Calculated properties

| crystal | symmetry | system | expt. | method | remark | result |
|---|---|---|---|---|---|---|
| Fe2Pt3Ni2 | C2/m | - | - | MACE-MPA-0 (machine-learned potential) | - | formation energy from the elements -0.15 eV atom⁻¹ |
| HfNbCS | P3m1 | - | - | DFT (LDA) | - | D(E) averaged from about 0.4 eV below to about 0.4 eV above E$_F$ 0.344 states/eV per atom |
| NbMnCoPt | Pmmm | - | - | GAM | - | net magnetic moment μ 0.71 μB per atom |
| α-Sr2VO4 | I4/mmm | - | - | optB86b-vdW | - | D(E) averaged from about 0.2 eV below to about 0.2 eV above E$_F$ 0.326 states/eV per atom; degree of spin polarisation around E$_F$ 82.72 %; largest local magnetic moment (spin contribution) 0.745 μ_B |
| HfNbTaTiC4 | P-1 | -2.4% biaxial strain in the (100) plane | - | DFT-HSE06 | - | D(E) averaged from about 0.4 eV below to about 0.4 eV above E$_F$ 0.223 states/eV per atom; ΔE vs. the undeformed cell 27.37 meV per atom; average in-plane stress (tensile positive) -17.02 GPa |
| PdCo2RhO6 | R3 | R3 order with 25% unlike pairs | - | DFT-PBEsol | - | D(E) averaged from about 0.4 eV below to about 0.4 eV above E$_F$ 0.486 states/eV per atom; degree of spin polarisation around E$_F$ 14.06 %; largest local magnetic moment (spin contribution) 0.333 μ_B |
| Mo2Ag3Co3 | Amm2 | +3% uniaxial strain along [010] | - | DFT-PBEsol | - | net magnetic moment μ 0.05 μB per atom |
| RuNi$_2$Pt$_2$Pd | P4/mmm | +2% biaxial strain in the (001) plane | - | PBEsol+DMFT | - | largest long-lived d-shell local moment in the paramagnetic state 0.392 μ_B; highest instantaneous on-site magnetic moment of the d electrons 1.621 μ_B; quasiparticle mass renormalization 1.846 |
| ZnAsP | C2 | - | - | BEEF-vdW | doubtful: it includes the strain energy of another functional's geometry | formation energy from the elements 0.09 eV atom⁻¹ |
| BaLiBi | P6$_3$/mmc | +5.4% shear strain between [0001] and [1-100] | - | GLLB-SC | - | hole effective mass m$_h$* harmonically averaged over directions 0.204 m_e |
| Pt$_8$Cu | I4/mmm | - | - | HSE12 | - | calculated E$_{gap}$ 0.00 eV |
| TaWSi$_4$ | P4/nmm | - | - | DFT-HSE06 | - | calculated E$_{gap}$ 0.00 eV |
| In$_2$Ga$_3$As$_5$ | Cm | - | - | PET-OMat-S (machine-learned potential) | - | Debye temperature Θ$_D$ from the average sound velocity 272.4 K |
| Ni$_2$AgCuSn$_4$ | P$\bar{3}$m1 | - | - | DFT-HSE06 | - | D(E) averaged from about 0.2 eV below to about 0.2 eV above E$_F$ 0.293 states/eV per atom |
| CdI2-type SiS2 | P-3m1 | at 2 GPa | - | DFT-r2SCAN | doubtful | hole effective mass m$_h$* harmonically averaged over directions 0.615 m_e |
| YBiTe | P4/nmm | - | - | PET-OMat-S (machine-learned potential) | without LO-TO splitting | top zone-centre optical mode 143 cm⁻¹ |
| In2Se3S2 | Cm | - | - | DFT-PBEsol | - | polycrystalline shear modulus in the Voigt-Reuss-Hill approximation 16.65 GPa; E$_{VRH}$ 40.55 GPa; Poisson's ratio ν$_H$ in the Hill approximation 0.218; longitudinal acoustic velocity (polycrystalline average) 3.039 km/s; polycrystalline shear wave velocity 1.826 km/s |
| SrLaF5 | P4/mmm | - | - | WC | doubtful: it includes the strain energy of another functional's geometry | formation energy from the elements -4.16 eV atom⁻¹ |
| U$_2$RhTl$_8$ | P4/mmm | - | - | DFT-HSE06 | - | calculated E$_{gap}$ 0.00 eV |
| MoAu | Pm$\bar{3}$m | - | - | EAM (force field) | without LO-TO splitting | top zone-centre optical mode 153 cm⁻¹ |
| Ti4InSnC2 | P-6m2 | - | - | DFT-r2SCAN | - | formation energy from the elements -0.84 eV atom⁻¹ |
| cubic TiO$_2$ | Fm$\bar{3}$m | - | TiO2 (anatase, I41/amd): smallest direct gap 3.5 eV | rSCAN | - | calculated lowest direct band-gap energy E$_{dir}$ 2.197 eV |
| SnGeS$_4$ | P$\bar{4}$2c | on the lattice of SnGeSe4 | - | MACE-MPA-0 (machine-learned potential) | - | elastic modulus C$_{44}$ 9.61 GPa; Poisson's ratio ν$_H$ in the Hill approximation 0.191; longitudinal acoustic velocity (polycrystalline average) 2.696 km/s; polycrystalline shear wave velocity 1.667 km/s; Debye temperature Θ$_D$ from the average sound velocity 175.0 K |
| C$_8$H$_6$S$_2$ | P2$_1$/c | -1.5% uniaxial strain along [001] | - | r2SCAN+D3(BJ) | - | calculated lowest direct band-gap energy E$_{dir}$ 2.808 eV |
| FeTi$_2$S$_4$ | C2/m | at 2 GPa | - | DFT-r2SCAN | - | D(E) averaged from about 0.2 eV below to about 0.2 eV above E$_F$ 0.509 states/eV per atom |
| Sc$_4$CSeS$_2$ | P$\bar{1}$ | -1.2% biaxial strain in the (001) plane | - | DFT-PBEsol | - | cell volume per atom 16.3 Å3/atom |
| Ca$_2$C$_3$ | Pnnm | - | - | DFT (LDA) | doubtful: it includes the strain energy of another functional's geometry | formation energy from the elements -0.11 eV atom⁻¹ |
| Mn2CoAuSb2 | P-4m2 | - | - | MACE-MPA-0 (machine-learned potential) | - | bulk elastic modulus 100 GPa |
| Cr$_4$SnS$_8$ | F$\bar{4}$3m | spins up-up-down-down | - | DFT-PBEsol | - | largest local magnetic moment (spin contribution) 2.588 μ_B; energy relative to the ferromagnetically initialized state 15.82 meV per Cr atom; D(E) averaged from about 0.4 eV below to about 0.4 eV above E$_F$ 0.377 states/eV per atom |
| BaCuZn$_2$ | Cmcm | - | - | MS1 | - | formation energy from the elements -0.18 eV atom⁻¹ |
| Hf2TaVS8 | P3m1 | - | - | DFT-HSE06 | - | D(E) averaged from about 0.4 eV below to about 0.4 eV above E$_F$ 0.231 states/eV per atom; degree of spin polarisation around E$_F$ 42.60 %; largest local magnetic moment (spin contribution) 1.195 μ_B |
| Cl | Cmce | - | volume 28.35 Å³/atom (100 K, diffraction) | r2SCAN+D3(BJ) | - | cell volume per atom 26.2 Å3/atom |